Compound; Space group; Theory; Remark; Bulk modulus divided by modulus of rigidity; Compressional wave velocity [km/s]; Shear wave velocity [km/s]; Mean acoustic wave velocity [km/s]; Debye temperature (Θ_D) [K]; κ_min [W m-1 K-1]; measured
BaCuSe2; P4/nmm; r2SCAN+rVV10; metallic, and in good metals electrons carry most of the heat; 2.57; 3.68; 1.86; 2.09; 212; 0.48; -
C12H9CdN3O4; P-1; r2SCAN+rVV10; -; 3.30; 3.44; 1.60; 1.80; 251; 0.81; -
Al2O3; P-31c; r²SCAN; -; 1.49; 10.2; 6.09; 6.74; 967; 2.9; "Al2O3 (R-3c): longitudinal speed of sound 10.845 km/s (polycrystal, Lucalox), transverse speed of sound 6229 m/s, or 6.229 km/s (ceramic, spark plasma sintered, about 99% dense, pulse-echo ultrasound); Al2O3 (phase not stated): Debye temperature 923 K (approximate)"
CaGe(BO3)2; R-3; r²SCAN; -; 1.90; 7.98; 4.44; 4.94; 683; 2.0; -
Co4InSb12; Im-3; r²SCAN; metallic, and in good metals electrons carry most of the heat; 1.56; 4.61; 2.71; 3.00; 317; 0.70; -
ScPd9Au2; P4/mmm; r²SCAN; metallic, and in good metals electrons carry most of the heat; 3.42; 4.38; 2.01; 2.26; 270; 0.75; -
Ca5Ag4Zn; P4/mmm; r²SCAN; metallic, and in good metals electrons carry most of the heat; 2.61; 3.58; 1.80; 2.02; 206; 0.47; -
Ti3Sb; Cmcm; r²SCAN; metallic, and in good metals electrons carry most of the heat; 2.18; 5.54; 2.95; 3.30; 377; 0.94; Ti3Sb (Pm-3n): Debye temperature 251 K (polycrystal, calorimetric, T³ term of the low-temperature heat capacity)